Ba3Fe2CuO8 (barium iron copper oxide) (Pmmm) / r²SCAN / V/N 13.1 Å3/atom
ordered AgZnAl0.5Ga0.5Se3 (P1), -3% uniaxial strain along [010] / MACE-MPA-0 (machine-learned potential) / V/N 24.8 Å3/atom
CsNa2As (cesium sodium arsenide) (Fm-3m) / PBEsol+D3 / V/N 27.9 Å3/atom
InGaPAs (Pmm2), +0.8% biaxial strain in the (001) plane / PET-OMAD-S (machine-learned potential) / V/N 24.2 Å3/atom
Ni2AuAgIn2 (Amm2) / GGA-PBEsol / V/N 17.8 Å3/atom
OsBi6O12 (osmium bismuth oxide) (R-3) / r²SCAN / V/N 15.1 Å3/atom
CdZnPbO4 (cadmium zinc lead oxide) (P2/m) / r²SCAN / V/N 12.9 Å3/atom
PtAlIn (P4/nmm) / GGA-PBEsol / V/N 19.2 Å3/atom
Ti-Nb-Ru compound Ti5NbRu6 (Immm) / PET-OMAD-S (machine-learned potential) / V/N 14.4 Å3/atom
Xe (Fm-3m) / DFT-LDA / V/N 49.7 Å3/atom
UCoP2 (P4/nmm), +2% uniaxial strain along [001] / DFT-LDA (remark: doubtful) / V/N 14.8 Å3/atom
Fe-Pt-Pd compound Fe4PtPd (F-43m), +2% uniaxial strain along [001] / DFT-LDA / V/N 11.9 Å3/atom
Ti3Pt5 (P2/m) / r²SCAN / V/N 15.2 Å3/atom; vs measured: Ti3Pt5 (Ibam): volume 15.21 Å³/atom (diffraction)
α-zinc pyrovanadate (C2/c), at 1.5 GPa / PET-OMAD-S (machine-learned potential) / V/N 12.9 Å3/atom; vs measured: Zn2V2O7 (C2/m) at ambient pressure: volume 12.71 Å³/atom (diffraction)
In2SnSe (Pmn21) / PET-OMAD-S (machine-learned potential) / V/N 32.3 Å3/atom
Sr2FeIr4Ge3 (strontium iron iridium germanide) (P-4m2) / PET-OMat-S (machine-learned potential) / V/N 18.9 Å3/atom
Au2 Ca1 Se4 Si1 (I222) / r²SCAN / V/N 26.5 Å3/atom
PbSnO3 (lead metastannate) (C2/m), -0.75% biaxial strain in the (001) plane / r²SCAN+rVV10 / V/N 15.1 Å3/atom; vs measured: unstrained PbSnO3 (Fd-3m): volume 15.39 Å³/atom (diffraction)
Co-Ag-Cu-Ir compound Co2Ag2CuIr (C2/m) / GGA-PBEsol / V/N 13.5 Å3/atom
quadruple perovskite YV4Cu3O12 / r²SCAN / V/N 9.7 Å3/atom
Fe-Co-Zn-Sn compound FeCo4Zn2Sn (P4/mmm) / MACE-MPA-0 (machine-learned potential) / V/N 12.7 Å3/atom
Pt6ZnSb (P4/mmm), -2.4% biaxial strain in the (001) plane / PET-OMat-S (machine-learned potential) / V/N 15.7 Å3/atom
Al2 Ge1 O6 Zn1 (R3) / GGA-PBEsol / V/N 9.2 Å3/atom
Ba-Sr-Ag-Bi compound BaSrAgBi (F-43m) / r²SCAN / V/N 34.9 Å3/atom
Zr4TiMoN6 (zirconium titanium molybdenum nitride) (Amm2) / PET-OMat-S (machine-learned potential) / V/N 11.3 Å3/atom
H1 Lu1 O1 (R-3m) / GGA-PBEsol / V/N 11.5 Å3/atom
Pb3CdSnTe5 (lead cadmium tin telluride) (R3m), R3m order with 21% unlike pairs / PET-MAD-S 1.6 (machine-learned potential) / V/N 33.1 Å3/atom
Y-Ag-Au-Zn compound Y4AgAuZn2 (Pmm2) / MACE-MPA-0 (machine-learned potential) / V/N 23.5 Å3/atom
Ti (P6/mmm), -0.5% uniaxial strain along [0001] / r²SCAN / V/N 17.0 Å3/atom; vs measured: unstrained Ti (P63/mmc): volume 17.66 Å³/atom (diffraction)
CS2 (carbon disulfide) (Pa-3), -0.8% biaxial strain in the (001) plane / rev-vdW-DF2 / V/N 25.8 Å3/atom
Sr-Pd-Al compound Sr2Pd2Al (Fdd2), -1% biaxial strain in the (001) plane / PET-OMat-S (machine-learned potential) / V/N 24.9 Å3/atom; vs measured: unstrained Sr2Pd2Al (Fdd2): volume 24.52 Å³/atom (293 K, diffraction)
CH3Cl (Cmc21), at 6 GPa / DFT-LDA / V/N 8.1 Å3/atom